DFT results

* Ra2LaSbO6 [R-3]: DFT-PBEsol CBM effective mass 0.36 m₀
* Ga3AlPAs3 [#160], same cell size and shape as In3AlPAs3: DFT-HSE06 computed minimum direct energy gap 0.535 eV
* V6IrNi [#200]: DFT-PBEsol cell volume per atom 13 Å3/atom
* ScSbGa2O6 [Pcc2]: HSEsol+SOC cell volume per atom 12 Å3/atom
* TaB2 (tantalum diboride) [#59]: DFT-HSE06 computed VBM–CBM gap 0.0 eV [lab value: TaB2 (phase not stated): band gap 0 eV (metallic, no gap)]
* Rb2LiScF6 [#225], same cell size and shape as Rb2LiGaF6: DFT-PBEsol minimum optical phonon frequency ω_min at the Γ point (imaginary modes negative) 106.4 cm⁻¹, orientationally averaged electronic relative permittivity ε_r,∞ 2.399, polarization-averaged long-wavelength refractive index 1.549, n_e − n_o 0.000
* CdIn2SiO6 [#146], +1.5% (0001) biaxial strain: DFT-HSE06 computed VBM–CBM gap 2.9 eV
* MgCd2HgS4 [#6], under uniaxial strain of +2.4% in the [001] direction: DFT-PBEsol cell volume per atom 24 Å3/atom
* ScPd5S [#123]: DFT-PBEsol computed VBM–CBM gap 0.0 eV
* In3N2P [P3m1], +3% uniaxial strain along [11-20]: HISS strain energy per atom 6.762 meV/atom, longitudinal stress in uniaxial tension (+) or compression (−) 3.971 GPa
* Ta5V [#65], biaxially strained by +2.25% in the (010) plane, cell otherwise fixed: SevenNet-l3i5 (machine-learned potential) minimum optical phonon frequency ω_min at the Γ point (imaginary modes negative) 65.24 cm⁻¹
* SiS2 [P3221], at 4.5 GPa: DFT-HSE06 minimum optical phonon frequency ω_min at the Γ point (imaginary modes negative) 77.57 cm⁻¹
* CdZnSSe [#187]: PET-MAD-S 1.6 (machine-learned potential) minimum optical phonon frequency ω_min at the Γ point (imaginary modes negative) 16.51 cm⁻¹
* Mg2Al2S2Se3 [#164]: PET-OMat-S+D3(BJ) (machine-learned potential) cell volume per atom 22 Å3/atom
* Na2AgAsO4 [#82]: r2SCAN+D3(BJ) cell volume per atom 14 Å3/atom
* wurtzite beryllium oxide: PET-OMat-S (machine-learned potential) cell volume per atom 7 Å3/atom [lab value: volume 6.90 Å³/atom (diffraction)]
* VCrRu2 [#123]: RPA@PBEsol (remark: doubtful: it includes the strain energy of another functional's geometry) mixing energy relative to VRu and CrRu in the Pm-3m structure -38.75 meV/atom
* TaPt [#129], -3% (100) biaxial strain: MS-B86bl D(E) averaged from about 0.2 eV below to about 0.2 eV above E_F 0.510 states/eV per atom, average electron speed at the Fermi level 5.250 10⁵ m/s, strain energy per atom 23.39 meV/atom, average in-plane stress (tensile positive) -7.257 GPa
* CaMgF4 [I41/a]: SevenNet-0 (machine-learned potential) formation energy from the elements -3.7 eV atom⁻¹
* NbPdGa [#187]: PET-OMat-S (machine-learned potential) cell volume per atom 16 Å3/atom
* GaAlTe3 [#161]: PET-OMAD-S (machine-learned potential) Voigt–Reuss–Hill shear modulus 14.55 GPa, isotropic Young's modulus in the Voigt–Reuss–Hill (VRH) scheme 40.18 GPa, c11 86.34 GPa, c12 47.87 GPa, c13 38.04 GPa, c33 85.40 GPa
* NbRh [#123], sheared by +1.2% between the [100] and [001] axes: SCAN+rVV10 D(E) averaged from about 0.2 eV below to about 0.2 eV above E_F 0.761 states/eV per atom, average electron speed at the Fermi level 6.436 10⁵ m/s, strain energy per atom 0.933 meV/atom, shear stress τ 1.409 GPa
* KZnCl3 [#36]: HSE06+D3(BJ) computed minimum direct energy gap 5.426 eV
* ZrNb2C2 [#166]: vdW-DF-cx cell volume per atom 13 Å3/atom
* InAg [#194]: MACE-MPA-0 (machine-learned potential) minimum optical phonon frequency ω_min at the Γ point (imaginary modes negative) 72.80 cm⁻¹
* Mg3Pt2ZnGa3 [P-62m]: PET-MAD-S 1.6 (machine-learned potential) cell volume per atom 16 Å3/atom
* Sc2CSe [#194]: PET-OMAD-S (machine-learned potential) bulk elastic modulus 114 GPa
* NaSbS2 [Pm]: DFT-PBEsol (remark: without LO-TO splitting) top zone-centre optical mode 342 cm⁻¹
* MgZn3Se2Te2 [#156], -1.2% (0001) biaxial strain: DFT-PBEsol cell volume per atom 26 Å3/atom
* BeHgGeS4 [#82]: DFT-PBEsol minimum optical phonon frequency ω_min at the Γ point (imaginary modes negative) 61.65 cm⁻¹, orientationally averaged electronic relative permittivity ε_r,∞ 7.453, polarization-averaged long-wavelength refractive index 2.730
* ScPb2NbO6 [#38]: CAM-B3LYP computed VBM–CBM gap 6.7 eV [lab value: ScPb2NbO6 (alloy, Pm-3m): band gap 3.2 eV (optical absorption edge)]
* YMoGe [#129]: DFT (LDA) computed VBM–CBM gap 0.0 eV